Computed values

DFT-HSE06 run on (10-10)-oriented Ga2Ni3Mn surface (space group P-3m1), film thickness 7.0 Å (remark: doubtful: it includes the strain energy of another functional's geometry) finished: surface formation energy = 1.67 J/m^2
DFT (LDA) run on Sn3SeTe2 (space group P-3m1), sulfur-on-selenium substitution (S_Se), site fraction 1/4 (remark: doubtful: it includes the strain energy of another functional's geometry) finished: substitution energy E_sub = 0.14 eV
DFT (LDA) run on (110)-oriented ZnNiTi4 surface (space group P4/mmm), film thickness 6.3 Å finished: calculated E_gap = 0.00 eV
r2SCAN+SOC run on V2Ta2C3 (space group P-1), zirconium-on-tantalum substitution (Zr_Ta), site fraction 1/10 finished: density of states N(E) averaged over approximately E_F ± 0.4 eV = 0.475 states/eV per atom
GW (G0W0@PBEsol) run on BaSe3 (space group Pc), neutral selenium vacancy (V_Se) (site 1 of 3), 32-atom host supercell finished: calculated largest E_g near the Fermi energy = 1.558 eV, calculated highest occupied to lowest unoccupied eigenvalue gap = 1.558 eV [experiment: undoped BaSe3 (P-421m): band gap = 1.6 eV (powder, optical absorption edge)]
DFT-PBEsol run on SbGaS2Te (space group Cc), iodine-on-tellurium substitution (I_Te), site fraction 1/6 finished: substitution energy E_sub = 0.12 eV
DFT-PBEsol run on Al2Cu9Ge (space group P4/mmm), antimony-on-germanium substitution (Sb_Ge), site fraction 1/4 finished: substitution energy E_sub = 0.63 eV
DFT-HSE06 run on Ni2HoGe2 (space group I4/mmm) (remark: not the ground state) finished: density of states N(E) averaged over approximately E_F ± 0.2 eV = 0.964 states/eV per atom, spin polarisation in the vicinity of the Fermi level = -74.34 %, maximum local spin moment = 3.564 μB
OFR2 run on Na2GeS3 (space group P21/c), Te substituting for S (5-fold site), 1 in 12 (remark: doubtful: it includes the strain energy of another functional's geometry) finished: substitution energy E_sub = 0.81 eV
HSEsol run on Sr2Au2Al (space group Fdd2), (100) surface, 10.8 Å film finished: density of states N(E) averaged over approximately E_F ± 0.2 eV = 0.387 states/eV per atom
DFT-r2SCAN run on Zr3TaSi2 (space group Fmm2), (110) surface, 4.5 Å film finished: avg. NN distance r_NN = 2.694 Å, film thickness t from the outermost nuclear positions = 3.040 Å, minimum interatomic distance = 2.658 Å
DFT-r2SCAN run on Lu2Ni2In (space group P4/mbm), (100) surface, 10.8 Å film (remark: doubtful) finished: density of states N(E) averaged over approximately E_F ± 0.2 eV = 0.612 states/eV per atom
HSEsol run on AgInSe2 (space group Pna21), (010) surface, 8.5 Å film finished: E_vac − E_CBM = 4.33 eV
DFT-HSE06 run on Al4CuTi (space group I4/mmm), germanium-on-aluminum substitution (Ge_Al), 25% Ge doping finished: density of states N(E) averaged over approximately E_F ± 0.4 eV = 0.323 states/eV per atom
PBEsol+DMFT run on Ni4Sr3Sb4 (space group I-42m) finished: maximum long-time d-shell magnetic moment in the paramagnetic phase = 0.106 μB, maximum instantaneous local moment of a d shell = 0.965 μB
DFT-HSE06 run on LiVN2 (space group I-42d), Sn substituting for V, 1 in 10 (remark: doubtful: the k-mesh, or the interpolation on it, may be too coarse) finished: calculated largest E_g near the Fermi energy = 2.294 eV, calculated highest occupied to lowest unoccupied eigenvalue gap = 0.111 eV
DFT-PBEsol run on ZrYAs (space group I4/mmm), neutral zirconium vacancy (V_Zr), 30-atom host supercell finished: density of states N(E) averaged over approximately E_F ± 0.4 eV = 0.821 states/eV per atom
r2SCAN+SOC run on (100)-oriented AuPd3 surface (space group I4/mmm), film thickness 3.9 Å finished: density of states N(E) averaged over approximately E_F ± 0.2 eV = 1.730 states/eV per atom
DFT-HSE06 run on (110)-oriented CuAg4 surface (space group Pmmm), film thickness 9.1 Å finished: work function φ = 4.34 eV
DFT (LDA) run on Ga7ZnCa2 (space group P-4m2), neutral carbon interstitial defect (C_i), supercell size: 30 atoms, reference: pure elements (remark: doubtful: it includes the strain energy of another functional's geometry) finished: formation energy E_f = 2.75 eV
rev-vdW-DF2 run on Mo5W2Nb5 (space group C2/m), tantalum-on-niobium substitution (Ta_Nb) (next to 6 Mo, 6 Nb and 2 W), site fraction 1/15 finished: density of states N(E) averaged over approximately E_F ± 0.4 eV = 0.608 states/eV per atom
EAM (force field) run on AlFe5Ti4 (space group P4/mmm) finished: min. optical phonon freq. at Γ (imag. as negative) = 74.64 cm⁻¹
DFT-PBEsol run on (100)-oriented Cu2Ge surface (space group P4/nmm), film thickness 9.2 Å finished: density of states N(E) averaged over approximately E_F ± 0.2 eV = 0.472 states/eV per atom
PET-OMAD-S (machine-learned potential) run on GaRbSbH (space group P3m1) finished: atomic volume = 25.7 Å³ per atom
DFT-r2SCAN run on chalcopyrite CuBS2, titanium-on-copper substitution (Ti_Cu), site fraction 1/10 finished: total spin moment m_s of the cell = 2.926 μB, maximum local spin moment = 1.567 μB
DFT-r2SCAN run on BaAu2 (space group I41/amd), (110) surface, 4.7 Å film finished: work function φ = 2.67 eV
r2SCAN+D3(BJ) run on 2H-TaS2 (space group P6_3/mmc), free-standing 2D crystal, 4-layer-thick film finished: cleavage energy E_cl = 0.45 J/m^2
DFT-HSE06 run on Cd2OSe (space group Cmc21), (100) surface, 3.7 Å film finished: calculated E_gap = 2.78 eV
DFT-HSE06 run on Ba3Sr2Ca (space group Cmmm), (100) surface, 9.9 Å film finished: calculated E_gap = 0.00 eV
DFT-r2SCAN run on (001)-oriented CdCa2O3 surface (space group Immm), film thickness 10.0 Å finished: surface formation energy = 1.62 J/m^2
WC run on PbTe2 (space group Pa-3), (001) surface, 15.3 Å film finished: IP = 4.17 eV
DFT-PBEsol run on Al5Co6Ge (space group Cmmm), copper-on-cobalt substitution (Cu_Co) (14-fold site), 16.7% Cu doping finished: density of states N(E) averaged over approximately E_F ± 0.4 eV = 0.549 states/eV per atom, spin polarisation in the vicinity of the Fermi level = 7.01 %, total spin moment m_s of the cell = 1.299 μB, maximum local spin moment = 0.445 μB